Within QSGW, chalcopyrite MgSiP$_{2}$ is found to have a calculated band gap of 2.62 eV. Experiment gives it a band gap of 2.2 eV. Y3H2S3 (I4/mmm) was studied in r²SCAN+rVV10, where its net magnetic moment μ equals 0.00 Bohr magnetons per atom. LuCuSeS (P21/m) was studied in r²SCAN+D4, where its m*$_{DOS}$,e equals 1.84 mₑ, its minimum CB to CB+1 separation ΔE$_{min}$ around the CBM equals 0.15 eV, its m*$_{e}$ along the lightest axis equals 0.28 mₑ, its heaviest principal electron mass equals 5.27 mₑ, its vertical energy gap from the conduction band edge to the next band up equals 0.32 eV and its m*$_{DOS}$,h equals 0.89 mₑ. InSeI (No. 62) was studied in HSE06+D3, where its E$_{form}$ equals -0.60 eV atom⁻¹. KBF$_{4}$ (No. 63) was studied in r²SCAN+rVV10, where its theoretical density equals 2.31 g/cm^3, its ΔE vs. competing phases equals 33 meV atom⁻¹ and its cohesive energy of the solid equals 5.05 eV atom⁻¹. As measured, KBF4 (orthorhombic, Pnma) has a density of 2.498 g/cm³ (293 K). Within Boltzmann equation in PET-MAD, on a structure that the potential relaxed and DFT didn't, KSbSe$_{2}$ (No. 15) (temperature: 300) is found to have a relative coherence contribution to the lattice thermal conductivity at 300 K (BTE, machine-learned potential) of 17 %, a four-phonon scattering fraction for heat-carrying phonons at 300 K (BTE, MLIP) of 12 % and a phonon MFP at 50% of cumulative κ$_{L}$ at 300 K from the Boltzmann transport equation with an MLIP of 7.0 nm. Within r²SCAN+rVV10, TlBaScBr6 (P21) is found to have a ΔE vs. competing phases of -4 meV atom⁻¹. Within r²SCAN, Rb2SiF6 (Fm-3m) is found to have an electronic contribution to the dielectric constant of 1.89, a lowest Γ-point optical vibrational wavenumber of 85 cm^-1 and a maximum zone-center phonon frequency with LO-TO splitting of 790 cm^-1. Within r²SCAN, Li2Pt3Al6 (Immm) is found to have a minimum principal-axis plasma energy ħω_p,min of 6.63 eV, a solar absorptance of a flat surface of 24 %, a plasmonic FOM (−Re ε/Im ε) at 633 nm of 4.12, a R(633 nm) of 87 % and a visible light transmission (VLT) at 10 nm film thickness of 75 %. Within r²SCAN, K$_{2}$BaPt$_{3}$P$_{3}$ (No. 187) is found to have a net magnetic moment μ of 0.00 Bohr magnetons per atom. Within a sum over the Fermi surface (r²SCAN on LDA's structure, without spin-orbit coupling), Sc$_{6}$Nb$_{2}$C$_{5}$ (No. 166) is found to have a ρ$_{0λ}$ along the worst transport axis of 377.4 10⁻¹⁶ Ω m² and a spin polarization P of the electric current (P < 0 for minority spin) of 0.0 %. Na2MgHgSn2 (P4/mmm) was studied in r²SCAN+rVV10, where its solar absorptance of a flat surface equals 24 %, its plasmonic FOM (−Re ε/Im ε) at 633 nm equals 1.20, its R(633 nm) equals 76 %, its visible light transmission (VLT) at 10 nm film thickness equals 32 % and its reflectance difference between polarizations at 633 nm equals 25 points.